When BiCdK<sub>2</sub>SbSr [No. 24] (at the lattice parameters of K<sub>2</sub>CaCdBiSb) is calculated with DFT-HSE06, the calculated VBM–CBM gap is 0.96 eV.
We ran DFT-r2SCAN on Ba4Se3Te [I4/mmm] (+1% uniaxial strain along [110], other dimensions held) and found that its calculated VBM–CBM gap is 2.25 eV.
Experimentally, unstrained CuO2Sc (3-layer polytype, R-3m) has an optical gap of 3.88 eV (powder, UV-vis absorption spectra). When delafossite CuO<sub>2</sub>Sc [No. 166] (uniaxial strain ∥ [0001]: -1.2%) is calculated with sX-LDA, the calculated VBM–CBM gap is 4.07 eV.
We ran optB86b-vdW on Al<sub>2</sub>In<sub>3</sub>P<sub>4</sub>Sb [No. 160] (under biaxial strain of +4.5% in the (0001) plane, other dimensions fixed) and found that its calculated VBM–CBM gap is 0.00 eV.
When α-oxygen (O) (at 1.5 gigapascals) is calculated with r²SCAN+SOC, the calculated VBM–CBM gap is 2.39 eV.
When Fe<sub>3</sub>GaZn<sub>2</sub> [No. 191] is calculated with DFT (LDA) (remark: not the ground state), the calculated VBM–CBM gap is 0.00 eV.
We ran DD-PBE0 on Al2PAs [P3m1] and found that its calculated VBM–CBM gap is 2.32 eV.
We ran r²SCAN+D4 on CuBC4N4 [P-43m] (-1.6% biaxial strain in the (001) plane) and found that its calculated VBM–CBM gap is 3.45 eV.
We ran DFT-HSE06 on HfTiZr6 [Cmmm] and found that its calculated VBM–CBM gap is 0.00 eV.
Experiment gives unstrained AlAs (phase not stated) a band gap of 2.23 eV (indirect, Gamma-X). We ran DFT-HSE06 on SC16 aluminium arsenide (at the lattice parameters of GaAs) and found that its calculated VBM–CBM gap is 1.03 eV.
We ran DFT-HSE06 on Pd<sub>2</sub>SnTi [No. 139] and found that its calculated VBM–CBM gap is 0.00 eV.
When Bi<sub>2</sub>SSb<sub>2</sub>SeTe<sub>4</sub> [No. 10] is calculated with MGGAC, the calculated VBM–CBM gap is 0.71 eV.
When Al<sub>4</sub>As<sub>3</sub>Bi [No. 215] is calculated with DFT-HSE06, the calculated VBM–CBM gap is 1.00 eV.
When Ti2Mo2S5Se3 [P3m1] (+3.38% shear strain between [11-20] and [1-100]) is calculated with DFT-r2SCAN, the calculated VBM–CBM gap is 0.00 eV.
When Mo<sub>3</sub>SSe<sub>7</sub>W [No. 156] is calculated with evGW0@r²SCAN, the calculated VBM–CBM gap is 1.10 eV.
Experimentally, unstrained MgSe (zincblende, F-43m) has a band gap of 4.0 eV. When rock-salt MgSe [Fm-3m] (-2% uniaxial strain along [111]) is calculated with RS-DDH, the calculated VBM–CBM gap is 2.63 eV.
We ran TASK on CuGa<sub>2</sub>LiS<sub>2</sub>Se<sub>2</sub> [No. 5] and found that its calculated VBM–CBM gap is 2.30 eV.
We ran DFT-HSE06 on CaSnSSe [Pmm2] and found that its calculated VBM–CBM gap is 0.32 eV.
We ran DFT (LDA) on AuPS<sub>2</sub> [No. 8] (uniaxial strain ∥ [001]: +2.4%) (remark: doubtful: the gap is so narrow that the bands may be crossed or inverted) and found that its calculated VBM–CBM gap is 0.13 eV.
When NbS<sub>2</sub>Ta [No. 162] is calculated with DFT-PBEsol, the calculated VBM–CBM gap is 0.00 eV.
When AlHfNb<sub>2</sub> [No. 123] is calculated with MS0, the calculated VBM–CBM gap is 0.00 eV.
When O<sub>2</sub>ScTa [No. 160] (at the lattice parameters of ScTaN<sub>2</sub>) is calculated with DFT-HSE06, the calculated VBM–CBM gap is 0.00 eV.
We ran r²SCAN+rVV10 on CoIn<sub>2</sub>NiSb<sub>2</sub> [No. 160] (under biaxial strain of -0.5% in the (10-10) plane) and found that its calculated VBM–CBM gap is 0.00 eV.
We ran sX-LDA on Al<sub>2</sub>O<sub>5</sub>Zr [No. 63] (under biaxial strain of +0.5% in the (001) plane) and found that its calculated VBM–CBM gap is 6.30 eV.
We ran DFT (LDA) on NiPt<sub>7</sub> [No. 225] (under biaxial strain of -1% in the (001) plane) and found that its calculated VBM–CBM gap is 0.00 eV.
When 3R-tantalum disulphide (under biaxial strain of +2% in the (0001) plane, other dimensions fixed) is calculated with HSEsol, the calculated VBM–CBM gap is 0.00 eV.
We ran SCAN0 on CsLiSO4 [F-43m] and found that its calculated VBM–CBM gap is 8.08 eV.
When Al0.75Ga0.25N (alloy, wurtzite, P63mc) is measured, the band gap is 5.25 eV (film, 300 K, deep-UV photoluminescence). When GaAl3N4 [P3m1] (+2.4% uniaxial strain along [0001], other dimensions held) is calculated with DFT-HSE06, the calculated VBM–CBM gap is 4.41 eV.
When MgHfN2 [I41/amd] (+1.2% uniaxial strain along [100]) is calculated with DFT-PBEsol (remark: doubtful: two programs disagree under PBEsol), the calculated VBM–CBM gap is 0.75 eV.
We ran DFT-r2SCAN on rhombohedral potassium metaniobate [No. 160] and found that its calculated VBM–CBM gap is 2.75 eV.
We ran r²SCANh on Mg<sub>2</sub>O<sub>3</sub>Zn [No. 71] (uniaxial strain ∥ [001]: +1.6%) and found that its calculated VBM–CBM gap is 4.45 eV.
When GaInScY [No. 216] is calculated with DFT-PBEsol, the calculated VBM–CBM gap is 0.00 eV.